Simulation summary

When CoNi₂Ge₆ in I4/mmm (+1% biaxial strain in the (001) plane, other dimensions held) is calculated with GGA-PBE, the DOS within ~0.2 eV of EF is 0.428 states/eV per atom, the strain energy is 2.108 meV/atom and the mean biaxial stress (tension positive) is 2.317 GPa.
We ran r²SCAN on Hf₄AlSiC₂ in Pm (at 20 GPa) and found that its DOS within ~0.2 eV of EF is 0.238 states/eV per atom.
When Hf₄C₃N in Pm-3m is calculated with GGA-PBE, the DOS within ~0.2 eV of EF is 0.172 states/eV per atom, the G_VRH is 193.9 GPa, the E_Hill is 462.1 GPa, the C11 is 533.4 GPa, the C12 is 107.7 GPa and the C44 is 182.3 GPa.
We ran GGA-PBE on Ni6GaAl in P4/mmm (at 1.5 GPa) and found that its DOS within ~0.2 eV of EF is 0.838 states/eV per atom, its spin polarization near EF is -42.47 % and its maximum local spin moment is 0.233 Bohr magnetons.
We ran vdW-DF-cx on TiTaCoAl₃ in Amm2 (+1.5% biaxial strain in the (010) plane) and found that its DOS within ~0.2 eV of EF is 0.477 states/eV per atom, its strain energy is 4.043 meV/atom and its mean biaxial stress (tension positive) is 2.787 GPa.
We ran SCAN on MnFeNi₆ in P4/mmm and found that its DOS within ~0.2 eV of EF is 0.437 states/eV per atom, its spin polarization near EF is -33.54 % and its maximum local spin moment is 3.615 Bohr magnetons.
When TaNb₂C₃ in Immm is calculated with r²SCAN, the DOS within ~0.2 eV of EF is 0.319 states/eV per atom.
We ran GGA-PBEsol on Co₆PdGaN₂ in P4/mmm (+4.5% shear strain between [110] and [001]) and found that its DOS within ~0.2 eV of EF is 1.110 states/eV per atom, its spin polarization near EF is -51.50 %, its maximum local spin moment is 1.389 Bohr magnetons, its strain energy is 5.006 meV/atom and its σ_shear is 3.410 GPa.
We ran r²SCAN on W₂Mo₂Ru₃Rh in Pm (-1.2% uniaxial strain along [100]) and found that its DOS within ~0.2 eV of EF is 0.753 states/eV per atom, its strain energy is 2.250 meV/atom and its σ (uniaxial, tension positive) is -3.863 GPa.
We ran SCAN on AuAgZn₂ in Fm-3m and found that its DOS within ~0.2 eV of EF is 0.234 states/eV per atom and its average band velocity magnitude at EF is 14.48 10⁵ m/s.
When TaMoN in P4/nmm (-2.25% biaxial strain in the (110) plane) is calculated with GGA-PBEsol, the DOS within ~0.2 eV of EF is 0.250 states/eV per atom, the strain energy is 29.71 meV/atom and the mean biaxial stress (tension positive) is -18.25 GPa.
We ran WC on PtNiO₂ in R-3m (remark: not the ground state) and found that its DOS within ~0.2 eV of EF is 0.475 states/eV per atom, its spin polarization near EF is 69.07 % and its maximum local spin moment is 0.871 Bohr magnetons.
When Ti₅CN₄ in R-3m is calculated with GGA-PBE, the DOS within ~0.2 eV of EF is 0.399 states/eV per atom.
When La2PtO4 in I4/mmm is calculated with GGA-PBE, the DOS within ~0.2 eV of EF is 0.324 states/eV per atom.
When HfZr2Ti2N5 in R-3m (+2% uniaxial strain along [0001], other dimensions held) is calculated with GGA-PBEsol, the DOS within ~0.2 eV of EF is 0.365 states/eV per atom, the strain energy is 5.858 meV/atom and the σ (uniaxial, tension positive) is 8.980 GPa.
When CrZn₂Te₃ in Imm2 (at 6 GPa) is calculated with r²SCAN, the DOS within ~0.2 eV of EF is 0.336 states/eV per atom, the spin polarization near EF is 100 % and the maximum local spin moment is 3.702 Bohr magnetons.
When MnFe₂ in Fmmm (+4.5% shear strain between [001] and [100]) is calculated with GGA-PBEsol, the DOS within ~0.2 eV of EF is 1.197 states/eV per atom, the average band velocity magnitude at EF is 2.890 10⁵ m/s, the spin polarization near EF is 48.88 % and the maximum local spin moment is 2.184 Bohr magnetons.
We ran GGA-PBE on manganese telluride (MnTe) in P6₃/mmc (remark: not the ground state) and found that its DOS within ~0.2 eV of EF is 0.661 states/eV per atom, its spin polarization near EF is -6.56 % and its maximum local spin moment is 3.830 Bohr magnetons. In experiments on MnTe (P63/mmc), the ordered moment is 4.62 μB (for Mn, at 2 K, by neutron diffraction, on a single crystal).
When HfTaNb₂N₄ in P2/m (at 7.5 GPa) is calculated with GGA-PBEsol, the DOS within ~0.2 eV of EF is 0.382 states/eV per atom.
We ran GGA-PBEsol on InGaNAs in R3m (+1.12% shear strain between [0001] and [1-100]) and found that its DOS within ~0.2 eV of EF is 0.328 states/eV per atom, its strain energy is 0.127 meV/atom and its σ_shear is 0.196 GPa.
When NiAs-type nickel(II) sulfide (-1.2% biaxial strain in the (11-20) plane) is calculated with GGA-PBE, the DOS within ~0.2 eV of EF is 0.615 states/eV per atom.
We ran vdW-DF-cx on ZrPtSi₂ in Pmn2₁ (-2.4% biaxial strain in the (010) plane) and found that its DOS within ~0.2 eV of EF is 0.245 states/eV per atom.
We ran GGA-PBE on Ag2CuSn in Pmm2 (+1% uniaxial strain along [001]) and found that its DOS within ~0.2 eV of EF is 0.277 states/eV per atom.
We ran GGA-PBEsol on AgHgClBr in P3m1 and found that its DOS within ~0.2 eV of EF is 0.878 states/eV per atom and its average band velocity magnitude at EF is 1.575 10⁵ m/s.
When ZrTaAlC in P-3m1 (on the lattice of TiTaAlC) is calculated with LDA, the DOS within ~0.2 eV of EF is 0.353 states/eV per atom.
We ran vdW-DF2 on WGeSi in I4mm (+0.75% biaxial strain in the (100) plane) and found that its DOS within ~0.2 eV of EF is 0.189 states/eV per atom and its average band velocity magnitude at EF is 4.714 10⁵ m/s.
When Co in Im-3m is calculated with rSCAN, the DOS within ~0.2 eV of EF is 0.934 states/eV per atom, the average band velocity magnitude at EF is 4.956 10⁵ m/s, the spin polarization near EF is -73.60 % and the maximum local spin moment is 2.097 Bohr magnetons. In experiments on Co (Im-3m), the ordered moment is 1.7 μB (film, for Co).
We ran GGA-PBE on CoAgSi2 in Pmn21 (on the lattice of CoCuSi2) and found that its DOS within ~0.2 eV of EF is 0.339 states/eV per atom.
We ran GGA-PBE on WTiO₄ in Cmmm and found that its DOS within ~0.2 eV of EF is 0.629 states/eV per atom.
We ran SCAN on TaGeSi in Fdd2 (+0.5% uniaxial strain along [100]) and found that its DOS within ~0.2 eV of EF is 0.272 states/eV per atom.
When ZrWGe₂Si₂ in Amm2 is calculated with GGA-PBEsol, the DOS within ~0.2 eV of EF is 0.354 states/eV per atom.
We ran rVV10 on Mo₂GaC in P6₃/mmc (on the lattice of Nb2GaC) and found that its DOS within ~0.2 eV of EF is 0.691 states/eV per atom.